First-principles data

monoclinic ScMg11Cd [#12] | r²SCAN | magnetic moment: 0.00 μB per atom
(010)-oriented monoclinic Hg3TeSe2 surface [#9] | r2SCAN+rVV10 | ionization energy: 5.30 eV
monoclinic Rh16Pt7Ge [#8] | r²SCAN | computed band gap: 0.00 eV
monoclinic TaNb2Te6 [#12] | r2SCAN+D4 | formation energy: -0.50 eV per atom
Cu2CdGeTe3Se [Cm], interstitial S | the study of a defect (r2SCAN+rVV10, against HSE06's band edges) | defect's formation energy in mid-gap, under the growth that favours it: 1.87 eV | interstitial's formation energy in mid-gap, from its element: 1.24 eV
cubic Zr6Ru7Ga17 [#225] | r²SCAN | formation energy: -0.59 eV per atom
CuHg2AlTe4 [Pmn21], (010) surface | r2SCAN+rVV10 | surface energy: 0.27 J/m²
rhombohedral GaAlO2 [#166] | r²SCAN | shear modulus: 133 GPa | Young's modulus: 320 GPa
HgAl2Te4 [I-4] | derived from HSE06, and from the study of doping limits (r2SCAN, against HSE06's band edges) | span between the two doping limits: 1.23 eV
tetragonal ScIn(PO4)2 [#119] | HSE06 | formation energy: -2.56 eV per atom
KYCdSe3 [Cmcm] | HSE06+D3 | volume: 26.9 Å³ per atom
MgNb2O6 [Pbcn] | r2SCAN+rVV10 | volume: 11.2 Å³ per atom; vs expt.: volume 11.31 Å³/atom (diffraction)
triclinic Ca2SnGeSi2O10 [#2] | r²SCAN | magnetic moment: 0.00 μB per atom
(211)-oriented cubic Sc3TiO surface [#221] | r2SCAN+rVV10 | surface energy: 1.77 J/m²
Hf5Si4 [P41212] | r²SCAN | adsorption energy of H by r2SCAN: -1.37 eV
(10-1)-oriented monoclinic SrCaCrNbO6 surface [#7] | r²SCAN | surface energy: 1.52 J/m²
monoclinic Ba2(O2)F2 [#12] | HSE06 | computed least direct gap: 5.03 eV | computed band gap with spin-orbit coupling: 5.02 eV
rhombohedral Mg3MnNi8 [#160] | r²SCAN | volume: 12.6 Å³ per atom
cubic Y27PN26 [#225] | r2SCANh | density: 5.77 g/cm³ | energy above competing phases: 40 meV/atom
Co4ZnSi3 [R3] | r²SCAN | volume: 11.0 Å³ per atom
orthorhombic GeS [Pnma] | r2SCAN+D4 | magnetic moment: 0.00 μB per atom
hexagonal Nb18Al6C12O [#189], treated as non-magnetic | r²SCAN | formation energy: -0.72 eV per atom
hexagonal Ta2GaN [#194], isolated H impurity | r²SCAN | heat of solution of H on N's site: -0.36 eV | heat of solution of H on N's site at saturation: -0.36 eV | change of volume by one atom of H on N's site: -0.3 Å³
rhombohedral TlBiTe2 [#166] | r²SCAN | formation energy: -0.36 eV per atom
CuTaS3 [Pnma] | HSE06 with spin-orbit coupling where it matters, averaged at 300 K, over all directions | mean hole mass in HSE06: 1.15 mₑ
tetragonal CuCd2GaTe4 [#121], neutral Te-site vacancy, in the tellurium-rich limit | r2SCAN+rVV10 | formation energy: 2.66 eV
Ni18MnO20 [I4/mmm] | r2SCAN+U | density: 6.52 g/cm³ | energy above competing phases: 6 meV/atom
FeCo4Al3 [P4/mmm] | r²SCAN | density: 6.81 g/cm³ | energy above competing phases: 21 meV/atom | cohesive energy: 4.73 eV/atom | states at Fermi level: 0.23 per eV per atom
hexagonal Sc2AlB6 [#191] | r²SCAN | computed band gap: 0.00 eV
Sc2CuSi2 [C2/m] | r²SCAN (remark: the magnetic order is undecided) | magnetic moment: 0.08 μB per atom
tetragonal HfCd8Sn4Ge3P16 [#82] | r2SCANh | magnetic moment: 0.00 μB per atom
(10-11)-oriented trigonal SrZn2P2 surface [#164] | r²SCAN | surface energy: 0.48 J/m²